{"compound": "Au2Mn2P", "space_group": "#66", "method": "GGA-PBE", "heat of formation [eV per atom]": 0.0}
{"compound": "BaAl2ZrO6", "space_group": "R32", "method": "GGA-PBE", "harmonic mean of the directional hole effective masses [m_0]": 1.097}
{"compound": "LiNaO6Ta2", "space_group": "#146", "system": "uniaxial strain ε = -0.75% along [0001]", "method": "GGA-PBE", "cell volume per atom [A^3/atom]": 12}
{"compound": "NiRu", "space_group": "P4/mmm", "system": "on the lattice of NiFe", "method": "SevenNet-l3i5 (machine-learned potential)", "remark": "without LO-TO splitting", "highest-frequency Γ mode without LO–TO splitting [cm-1]": 339}
{"compound": "CGe3", "space_group": "#115", "method": "PET-OMAD-S (machine-learned potential)", "remark": "without LO-TO splitting", "highest-frequency Γ mode without LO–TO splitting [cm-1]": 562}
{"compound": "ReWS2Se2", "space_group": "P-6m2", "system": "+2% uniaxial strain along [1-100]", "method": "DFT-LDA", "density of states at the Fermi level [states/eV per atom]": 0.442}
{"compound": "Hf2Si2SeS", "space_group": "P4mm", "method": "rev-vdW-DF2", "heat of formation [eV per atom]": -1.1}
{"compound": "Cd3MgS3Se", "space_group": "#160", "method": "GGA-PBEsol", "heat of formation [eV per atom]": -0.8}
{"compound": "Al2Co3Hf", "space_group": "#191", "method": "GGA-PBE", "cell volume per atom [A^3/atom]": 14}
{"compound": "ordered CuSe0.25Te0.75", "space_group": "#187", "method": "GGA-PBEsol", "ρ_calc [g cm⁻³]": 7.849, "mean nearest-neighbour distance [Å]": 2.631, "cell length a [Å]": 4.093, "lattice parameter c [Å]": 10.44}
{"compound": "Na2MoO4", "space_group": "Fd-3m", "system": "+0.5% uniaxial strain along [001]", "method": "GGA-PBEsol", "remark": "without LO-TO splitting", "highest-frequency Γ mode without LO–TO splitting [cm-1]": 895, "observed": "unstrained Na2MoO4 (cubic spinel, Fd-3m): highest zone-centre phonon 888 cm⁻¹ (powder, 300 K, Raman spectroscopy)"}
{"compound": "Bi2SeTe2", "space_group": "#166", "system": "biaxial ε∥ = -2%, (0001) plane", "method": "PET-OMat-S+D3(BJ) (machine-learned potential)", "cell volume per atom [A^3/atom]": 31}
{"compound": "Mo2ReSe8W", "space_group": "#25", "method": "rev-vdW-DF2", "ρ_calc [g cm⁻³]": 8.086, "mean nearest-neighbour distance [Å]": 2.532, "cell length a [Å]": 3.279, "lattice parameter b [Å]": 13.06, "lattice parameter c [Å]": 5.722, "mean distance d_avg of the 3 nearest atoms from the Se site [Å]": 2.544}
{"compound": "Ti2NbMoO8", "space_group": "Pm", "method": "GGA-PBE", "mean distance d_avg of the 6 nearest atoms from the Ti site [Å]": 1.985}
{"compound": "In2Ga2AlN5", "space_group": "R3m", "method": "SevenNet-0 (machine-learned potential)", "min. optical phonon freq. at Γ (imag. as negative) [cm-1]": -68.30}
{"compound": "Mg2SeTe4Zn3", "space_group": "#44", "method": "DFT-LDA", "calculated band-gap energy [eV]": 1.4}
{"compound": "Li2O6SnW", "space_group": "#146", "method": "HSEsol", "calculated band-gap energy [eV]": 3.9}
{"compound": "Hf2NTe", "space_group": "#25", "method": "DFT-LDA", "heat of formation [eV per atom]": -0.9}
{"compound": "InGaP2", "space_group": "P3m1", "method": "GGA-PBE", "heat of formation [eV per atom]": -0.3}
{"compound": "Al3As2Sb", "space_group": "#156", "method": "r2SCAN meta-GGA", "remark": "doubtful: it includes the strain energy of another functional's geometry", "heat of formation [eV per atom]": -0.5}
{"compound": "Mg2SnSiN4", "space_group": "I-4", "system": "+1.5% uniaxial strain along [100]", "method": "GW (G₀W₀@PBE)", "calculated band-gap energy [eV]": 3.6}
{"compound": "Al2AsN", "space_group": "#8", "system": "biaxial ε∥ = -0.5%, (010) plane", "method": "GGA-PBEsol", "cell volume per atom [A^3/atom]": 15}
{"compound": "Bi2CoIn2Ni", "space_group": "#160", "method": "GGA-PBE", "DOS near EF (about ±0.2 eV) [states/eV per atom]": 0.690}
{"compound": "ordered Ta0.5Nb0.5O2", "space_group": "#31", "method": "GGA-PBEsol", "heat of formation [eV per atom]": -2.6}